| crystal | symmetry | case | method | WF [eV] | observed |
|---|---|---|---|---|---|
| trigonal La3N2S | P-3m1 | (11-20) slab, slab thickness = 5.7 Å | DFT-PBEsol | 2.13 | - |
| tetragonal Zn2Rh2Y | P4/mbm | (100) slab, slab thickness = 14.4 Å | DFT-PBEsol | 4.46 | - |
| Nb2Hf3C3N2 | - | thin film exposing the (110) face, thickness ≈ 9 Å, indices referred to the ordered cell, Ge substituted for the outermost C | DFT-HSE06 | 4.44 | - |
| Au3Al2 | Pnma | (100) surface, 6.0 Å film | DFT-HSE06 | 4.38 | - |
| Au2LaCa2 | - | thin film exposing the (101) face, thickness ≈ 8 Å, indices referred to the ordered cell, Mg substituted for the outermost Ca | HSE12s | 3.09 | - |
| tetragonal Pd2Nb | I4/mmm | (110) slab, slab thickness = 4.7 Å | DFT-PBEsol | 4.68 | - |
| tetragonal Ru2CsAs2 | I4/mmm | (101) slab, slab thickness = 3.9 Å | DFT-HSE06 | 4.27 | - |
| tetragonal Ta2Si (ditantalum silicide) | I4/mcm | (100) slab, slab thickness = 9.2 Å | DFT-PBEsol | 3.87 | - |
| monoclinic V3WSe8 | Cm | ultrathin sheet, 2-layer-thick film | r²SCAN+rVV10 | 5.64 | - |
| hexagonal TaSe2 (tantalum diselenide) | P-6m2 | ultrathin sheet, layer number N = 1 | rev-vdW-DF2 | 5.62 | TaSe2 (P63/mmc): work function 5.5 eV (film, 4 layers, in-situ ultraviolet photoemission) |
| cubic ReSeTe | F-43m | (001) slab, slab thickness = 5.1 Å | DFT-r2SCAN | 4.73 | - |
| RuGaO4 | - | (001) film, about 8 Å thick ({101} on the underlying tetragonal axes), with Se for the outermost O | v2-sregTM | 5.24 | - |